Simulation summary

r2SCAN gives tetragonal V3Zn2 [I4/mmm] an electronic density of states near the Fermi level (within about 0.2 eV) of 0.639 states/eV per atom.

PBEsol predicts that monoclinic C8H18N2O4 [C2/m] has a calculated minimum direct band gap of 5.015 eV.

HSE06 gives TiVMoGa4 [I-4m2] a calculated energy gap of 0.00 eV.

PET-MAD-S 1.6+D3(BJ) (machine-learned potential) predicts that C48H20Cl4 [P-1] (remark: without LO-TO splitting) has a maximum zone-center phonon frequency (no LO-TO splitting) of 3234 cm⁻¹.

RPA@PBEsol predicts that Nb2CrRu [Fm-3m] (remark: doubtful: it includes the strain energy of another functional's geometry) has a formation energy per atom of -0.18 eV per atom.

r2SCAN predicts that orthorhombic Cu9NiPt2 [Cmmm] (+4.5% isotropic strain within the (001) plane) has an a of 5.389 Å, a b lattice parameter of 16.17 Å, a c-axis lattice parameter of 3.371 Å, a ρ_calc of 11.54 g/cm3, a mean NN distance of 2.520 Å and a shortest bond length from Cu to its first coordination sphere of 2.474 Å.

r2SCAN gives monoclinic Ca2CrNbO6 [C2/m] an average distance from the Nb site to its 6 nearest neighbors of 1.978 Å.

When Li5O5Sb (C2/m) is measured, a = 9.724, b = 3.984, c = 5.792 Å (powder neutron diffraction, on the paper's own axes). HSE06 predicts that monoclinic Li5O5Sb [C2/m] has a ρ_calc of 3.698 g/cm3, a mean NN distance of 1.963 Å, an a of 9.690 Å, a b lattice parameter of 3.999 Å, a c-axis lattice parameter of 5.793 Å and a conventional unit-cell parameter β of 108.9 deg.

r2SCAN predicts that tetragonal O6SrTa2 [P4/mmm] has a formation energy per atom of -3.30 eV per atom.

r2SCAN gives hexagonal BNi4Y [P6/mmm] (+1% (0001) biaxial strain, out-of-plane dimension fixed) an electronic density of states near the Fermi level (within about 0.4 eV) of 0.578 states/eV per atom, a total energy per atom referenced to zero strain of 2.834 meV per atom and a direction-averaged in-plane stress σip (positive for tension) of 3.760 GPa.

rVV10 predicts that monoclinic C9H9ClO3 [P21] (under an applied pressure of 1.5 GPa) (remark: doubtful: two programs disagree under rVV10) has a hole conductivity effective mass (directional harmonic mean) of 2.140 mₑ.

r2SCAN gives cubic Ca2SiZn [Fm-3m] a min. optical phonon freq. at Γ (imag. as negative) of 114.5 cm⁻¹.

LDA predicts that Ca4Mn4P4CN3 [I4mm] has an electronic density of states near the Fermi level (within about 0.4 eV) of 0.496 states/eV per atom, a degree of spin polarisation around EF of -8.57 % and a largest on-site spin moment of 1.069 Bohr magnetons.

SCAN+rVV10 gives orthorhombic Ag3Co2Ir3 [Amm2] (with the lattice vectors of Co2Ag3Cu3) an electronic density of states near the Fermi level (within about 0.2 eV) of 0.813 states/eV per atom, a degree of spin polarisation around EF of -4.71 % and a largest on-site spin moment of 1.958 Bohr magnetons.

PBEsol predicts that orthorhombic AgBiCoIn [Pmn21] (-0.75% uniaxial strain parallel to [100]) has an electronic density of states near the Fermi level (within about 0.2 eV) of 0.576 states/eV per atom, a total energy per atom referenced to zero strain of 0.216 meV per atom and a uniaxial tensile stress (negative in compression) of -0.410 GPa.

r2SCAN predicts that tetragonal Au3SbSr4 [I4/mmm] (+1% isotropic strain within the (001) plane) has an out-of-plane strain normal to (001) of -0.749 %.